Lu₆TeO₁₂ (space group R3̄); LDA+U; calculated band gap 2.4 eV
pyrite-type magnesium fluoride, at 8 GPa; HSE06+BSE; binding energy of the lowest direct exciton 1.476 eV; energy of the lowest bright exciton 8.458 eV; refractive index at 589 nm with excitons 1.455; vs measured: MgF2 (P42/mnm) at ambient pressure: refractive index 1.39 (at 500 nm, wavelength approximate)
manganese thiochromite (space group P1̄), on the lattice of MnCr2Se4; DFT-HSE06 (remark: doubtful); net magnetic moment 0.0 μB/atom; vs measured: unstrained MnCr2S4 (Fd-3m): saturation moment per atom 0.1757 μB (single crystal, 1.8 K, SQUID magnetometry)
Al4P3As (space group Amm2), -4.5% biaxial strain in the (010) plane; SCAN0; calculated smallest direct gap 2.140 eV